First-principles data

formula  space group  method  remark  formation enthalpy [eV/atom]  experiment
Zr₂TiVSi₄  Pmmm  WC  doubtful: it includes the strain energy of another functional's geometry  -0.49  -
Ni3Zn3In2  Pmm2  MACE-MPA-0 (machine-learned potential)  -  -0.05  -
In₂GaAl₂As₅  R3m  DFT-PBEsol  -  -0.29  -
GeSnO₄  P6̄m2  DFT-PBE  -  -1.32  -
Co2FeAl  Fm-3m  DFT-r2SCAN  doubtful: it includes the strain energy of another functional's geometry  -0.42  Co2FeAl (alloy, Pm-3m): formation enthalpy -90 kJ/mol (298 K, high-temperature direct synthesis calorimetry)
ScTaNi2Ga2  Pmc21  DFT-r2SCAN  -  -0.50  -
Na4SnO3  Cc  DFT (LDA)  -  -1.52  -
beta-quartz SiO₂  -  DFT (LDA)  -  -3.02  SiO2 (alpha, P3121): formation enthalpy -910.94 kJ/mol, or -3.1471 eV/atom (298 K)
Cd₃GeO₄  Cm  DFT-r2SCAN  doubtful: it includes the strain energy of another functional's geometry  -1.19  -
In₃AsSb₂  Imm2  WC  doubtful: it includes the strain energy of another functional's geometry  -0.10  -
LiAg₂Pb  Fm3̄m  PBEsol+D3(BJ)  doubtful: it includes the strain energy of another functional's geometry  -0.07  -
SnSiGe₂O₈  P1̄  DFT-r2SCAN  doubtful: it includes the strain energy of another functional's geometry  -2.07  -